tetragonal Fe$_{2}$Ni$_{5}$Zn in I4/mmm, tetragonal was studied in PBEsol+DMFT, where its largest lasting magnetic moment of any d shell in the paramagnetic regime equals 2.069 Bohr magnetons and its largest unscreened (instantaneous) d-shell local moment equals 2.491 Bohr magnetons.
Within DFT-r2SCAN, monoclinic Pb$_{7}$SnS$_{6}$Se$_{2}$ in P2/m, monoclinic is found to have a V/N of 27 Å3/atom.
cubic NbRu$_{2}$Al in Pm-3m, cubic was studied in PET-OMat-S (machine-learned potential), where its V/N equals 15 Å3/atom. Measurements on NbRu2Al (Fm-3m) find a volume of 14.43 Å³/atom (diffraction).
Within r2SCAN+D3(BJ), triclinic C$_{3}$H$_{6}$N$_{8}$ in P-1, triclinic (remark: doubtful) is found to have an electron effective mass of 4.12 m0.